| Formula | Space group | Case | Method | Remark | Result | measured |
|---|---|---|---|---|---|---|
| LiSbS | C2/m | P = 3 GPa | PBEsol | - | mean density of states in a window of roughly ±0.2 eV centred on E_F 0.124 states/eV per atom | - |
| PtTe2 | P-3m1 | - | r2SCAN-L | - | cell volume per atom 26.5 Å^3/atom | volume = 24.43 Å³/atom (diffraction) |
| HfNbF6 | Fm-3m | - | r²SCAN | doubtful: a missing or small moment may come from starting with too little spin, or none | E_f -3.16 eV/atom | - |
| NiSn4 | I4/mmm | (001) plane strained biaxially by -1.2% | r²SCAN | doubtful | energy relative to the unstrained structure 3.244 meV atom⁻¹ | - |
| NiCuAl2 | R3m | - | PET-OMat-S (machine-learned potential) | - | elastic stiffness constant C44 47.85 GPa; Poisson's ratio (Voigt–Reuss–Hill average) 0.332; aggregate compressional wave velocity V_P 5.707 km s⁻¹; isotropic aggregate V_S 2.859 km s⁻¹; θ_D from elastic constants 402.3 K | - |
| Y2GaSb4 | P-4m2 | - | PET-OMAD-S (machine-learned potential) | without LO-TO splitting | highest phonon wavenumber at q = 0 (without LO–TO splitting) 191 1/cm | - |
| HgTlGaSnBr4 | Cm | - | PBEsol | - | electron effective mass 0.30 m0 | - |
| Ni3CuPt2 | C2/m | - | PBEsol | - | E_f -0.01 eV/atom | - |
| ordered Mg0.2Cd0.8Te | I-4m2 | - | WC | - | cell volume per atom 34.3 Å^3/atom | - |
| Ni2CuZn4 | I4/mmm | - | HSE06 | - | cell volume per atom 13.6 Å^3/atom | - |
| hafnium(IV) nitride (Hf3N4) | C2/m | - | r²SCAN | - | B_0 215 GPa | Hf3N4 (I-43d): bulk modulus = 227 GPa (powder, compression measurements) |
| IrNiIn4 | P4/mmm | - | r²SCAN | without LO-TO splitting | highest phonon wavenumber at q = 0 (without LO–TO splitting) 180 1/cm | - |
| Na2PbSe2 | P-3m1 | - | r²SCAN | - | harmonic mean of the directional hole effective masses 0.873 m0 | - |
| WAl | P63/mmc | at the lattice parameters of TaAl | PBEsol | - | resistivity–mean free path product in the basal plane 8.249 10⁻¹⁶ Ω m²; bulk resistivity × MFP, c direction 7.379 10⁻¹⁶ Ω m² | - |
| Nb4CN3 | Amm2 | - | PBEsol | - | E_f -1.08 eV/atom | - |
| MgCd2Zn2O5 | R3m | (10-10) plane strained biaxially by +2% | HISS | - | cell volume per atom 13.5 Å^3/atom | - |
| LaCuGa6 | P4/mmm | - | HSE06 | - | E_f -0.44 eV/atom | - |
| Cs3H2F | Immm | (001) plane strained biaxially by -0.75% | r²SCAN | without LO-TO splitting | highest phonon wavenumber at q = 0 (without LO–TO splitting) 614 1/cm | - |
| InSbO3 | R3m | - | PBE0 | - | cell volume per atom 15.8 Å^3/atom | - |
| TiPtSi | F-43m | - | DSH | - | theoretical E_g 1.51 eV | - |
| Rh2In3Sn | Fmm2 | - | BEEF-vdW | - | E_f -0.33 eV/atom | - |
| Ba2MgAs2 | Cmc21 | - | PBEsol | - | E_f -1.06 eV/atom | - |
| Zr5Ir | Cmmm | at the lattice parameters of Nb5Ir | r²SCAN | - | mean NN distance 2.771 angstrom; avg. NN distance at the Zr site (8 neighbors) 2.825 angstrom | - |
| Hg4Br5ClI2 | Fmm2 | - | rVV10 | - | harmonic mean of the directional hole effective masses 0.508 m0; highest phonon frequency at q = 0 for the cell used in the calculation 212.3 1/cm | - |
| Ga4Al2PSb5 | P3m1 | - | MACE-MPA-0 (machine-learned potential) | - | lowest q = 0 optical phonon frequency ν_opt (minus sign if imaginary) 30.38 1/cm | - |
| Cu3Ag | I4/mmm | on the lattice of Cu3In | r²SCAN | - | mean NN distance 2.680 angstrom; avg. NN distance at the Ag site (12 neighbors) 2.694 angstrom | - |
| Tl2Ag2SeTe | P-6m2 | - | r²SCAN | without LO-TO splitting | highest phonon wavenumber at q = 0 (without LO–TO splitting) 159 1/cm | - |
| CdZn2Te3 | Cc | (001) plane strained biaxially by +0.75% | bond-order (force field) | - | cell volume per atom 29.7 Å^3/atom | - |
| TiIn3 | I4/mmm | - | LDA | - | cell volume per atom 19.8 Å^3/atom | - |
| ordered Sc0.5In0.5N | P2/m | - | LDA | - | electron effective mass 0.52 m0 | - |
| ScInGaN3 | P3m1 | +0.75% uniaxial strain along [0001] | r²SCAN | - | energy relative to the unstrained structure 0.695 meV atom⁻¹; uniaxial stress (tension positive) 2.883 GPa | - |
| lanthanum vanadate (LaVO4) | I41/a | - | HSE06 | - | E_f -3.13 eV/atom | - |